Calculated properties

GaAl2N3 in Cmc21; DSH; theoretical smallest direct gap: 5.404 eV; vs experiment: GaAl2N3 (alloy, P63mc): band gap 4.87 eV (film, optical transmittance and reflectance)
CuCoPd2As2 in P-4m2, No. 115; r2SCAN+rVV10; theoretical band gap: 0.00 eV